First-principles data

1. KBa2BiO5 (Immm): LAK atomic volume 19.3 A^3/atom
2. Zr3Si (Pmmn): r2SCAN atomic volume 20.0 A^3/atom
3. trigonal elemental selenium, under uniaxial strain of +4.5% in the [11-20] direction: r²SCAN+D3(BJ) atomic volume 27.5 A^3/atom [lab value: unstrained Se (P3121): volume 27.26 Å³/atom (diffraction)]
4. Cs2NaFeF6 (Fm-3m): HSE06 atomic volume 17.0 A^3/atom [lab value: volume 16.68 Å³/atom (diffraction)]
5. NaAlCr2O8 (C2/m): r2SCAN atomic volume 12.7 A^3/atom
6. CuSnSb (F-43m): vdW-DF-cx atomic volume 23.4 A^3/atom
7. CO2 (carbon dioxide) (P4_2/mnm), at a pressure of 4 GPa: rVV10 atomic volume 11.4 A^3/atom [lab value: CO2 (Pa-3) at ambient pressure: volume 14.82 Å³/atom (150 K, diffraction)]
8. NiGeO2 (P1), at a pressure of 2 GPa: PET-OMat-S (machine-learned potential) (remark: doubtful: it relaxed to a cell whose proportions differ from the given one's by over 8%) atomic volume 12.5 A^3/atom
9. fcc elemental chromium: r²SCAN+rVV10 atomic volume 11.5 A^3/atom [lab value: volume 12.46 Å³/atom (diffraction)]
10. RuW3Ni2Cu2Al8 (Fmmm): MACE-MPA-0 (machine-learned potential) atomic volume 13.7 A^3/atom
11. Cr2TaMoC4 (Pmm2), under uniaxial strain of +0.75% in the [010] direction: MACE-MPA-0 (machine-learned potential) atomic volume 9.7 A^3/atom
12. Sr3Ga3Ge2TaO14 (P321): MACE-MPA-0 (machine-learned potential) atomic volume 14.1 A^3/atom
13. Co2Pd2GeSi (P4mm): LDA (remark: doubtful) atomic volume 13.1 A^3/atom
14. Cr3Pt4 (I4/mmm): PBEsol atomic volume 13.4 A^3/atom
15. Co3PtNi2 (P3m1): PBEsol atomic volume 11.4 A^3/atom
16. GeSc2Te4 (R3m): rev-vdW-DF2 atomic volume 28.9 A^3/atom